First-principles data

## Pd$_2$Au$_2$Bi (P4/mbm), (100) facet, 7.2 Å slab
r²SCAN+SOC results
remark: doubtful: the cells may differ in a second way, such as a distortion that only some of them made, so their differences needn't come from the stated change
workfunction: 4.12 eV

## ScGa$_{11}$Ge$_6$O$_{30}$ (P1)
r2SCAN results
cell volume per atom: 11.2 Å3/atom

## Sr5Cu3 (Fmmm), neutral Sr vacancy (4-fold site), 32-atom cell
r²SCAN+SOC results
D(E) averaged from about 0.4 eV below to about 0.4 eV above E$_F$: 0.674 states/eV per atom

## GaAl3N2As2 (Pm), Si substituting for Al (site 1 of 3), 1 in 12
WC results
D(E) averaged from about 0.4 eV below to about 0.4 eV above E$_F$: 0.092 states/eV per atom

## Ag$_3$ZnIn$_3$ (P6$_3$/mmc), (0001) facet, 11.1 Å slab
r2SCAN results
D(E) averaged from about 0.2 eV below to about 0.2 eV above E$_F$: 0.391 states/eV per atom

## MoCoNi$_2$Si$_5$ (Imm2), (010) facet, 3.8 Å slab
HSE06 results
computed VBM–CBM gap: 0.00 eV

## ordered Hf$_{0.25}$Zr$_{0.75}$Se$_2$ (R$\bar{3}$m), 2D sheet, N = 3 layers
r²SCAN+D3(BJ) results
conduction-band effective mass: 0.37 mₑ

## Ti$_2$TaRu$_3$ (Cmmm), (010) facet, 19.5 Å slab
GAM results
D(E) averaged from about 0.2 eV below to about 0.2 eV above E$_F$: 0.569 states/eV per atom

## ZrPd5In4 (P4/mmm), (110) surface, 9.4 Å film
PET-OMat-S (machine-learned potential) results
surface energy: 0.82 J/m2

## ZrS$_2$ (R$\bar{3}$m), 2D sheet, N = 4 layers
r²SCAN+D3(BJ) results
valence band maximum below the vacuum level: 6.72 eV
expt.: ZrS2 (P-3m1): ionisation energy = 6.9 eV (single crystal, (001) face, photoemission threshold)

## RuPtO4 (I41md), neutral Ru vacancy, 24-atom cell, from the pure elements
r2SCAN results
formation enthalpy: 5.18 eV

## WNi$_3$Pt$_3$Cu$_5$ (Cm)
r2SCAN results
cell volume per atom: 12.6 Å3/atom

## VCr$_5$Mo (P2$_1$/m)
MACE-MPA-0 (machine-learned potential) results
cell volume per atom: 12.7 Å3/atom

## Pt$_2$CuAl (I4/mmm), neutral Pt monovacancy, vs. pure elements, 32 atoms/cell
MACE-MPA-0 (machine-learned potential) results
formation enthalpy: 1.69 eV

## LaSc$_2$Ni (P4/mmm), Mn-for-Ni substitution, 1 out of 8
MACE-MPA-0 (machine-learned potential) results
ΔE$_{sub}$: 1.14 eV

## Ir$_3$RhAl$_6$ (P3m1), neutral Ir monovacancy (site 2 of 3), vs. pure elements, 30 atoms/cell
PET-OMat-S (machine-learned potential) results
formation enthalpy: 1.70 eV

## ordered Sc$_2$CuGa$_{0.5}$Al$_{0.5}$ (R$\bar{3}$m), neutral Al monovacancy, vs. pure elements, 32 atoms/cell
optPBE-vdW results
remark: doubtful: it includes the strain energy of another functional's geometry
formation enthalpy: 1.83 eV

## Ir$_2$Ga (P2/m), neutral H interstitial defect, Ga-rich limit, 24-atom supercell
MACE-MPA-0 (machine-learned potential) results
formation enthalpy: 0.50 eV

## SrGaAlS$_4$ (P4/nbm), (101) facet, 9.2 Å slab
PET-OMat-S (machine-learned potential) results
surface energy: 0.60 J/m2

## Ga2GeS (I-42d), As substituting for Ge, 1 in 8
r2SCAN results
unit-cell edge length a: 5.605 angstrom
unit-cell edge length c: 11.34 angstrom
mean dopant-site bond length (CN = 4): 2.466 angstrom
ΔV/V (per-atom volumes): 0.891 %

## InAl$_2$BP$_4$ (Pm), neutral Al monovacancy (site 1 of 2), vs. pure elements, 32 atoms/cell
PBEsol results
formation enthalpy: 3.06 eV

## Nb$_4$Pt$_5$Sn$_5$ (P1), Zn-for-Pt substitution (7-fold site), 1 out of 10
r²SCAN+rVV10 results
net spin magnetisation per cell: 2 Bohr magnetons
largest local magnetic moment (spin contribution): 0.566 Bohr magnetons

## YbMnSb2 (P4/nmm)
PBEsol results
remark: 4f levels left out; 4f moments left out
largest local magnetic moment (spin contribution): 3.035 Bohr magnetons
expt.: YbMnSb2 (orthorhombic Pnma): ordered moment = 3.17 μB (single crystal, for Mn, single-crystal neutron diffraction)

## Mg$_2$GeSe$_4$ (I$\bar{4}$2m), (101) facet, 5.2 Å slab
PBEsol results
surface energy: 0.20 J/m2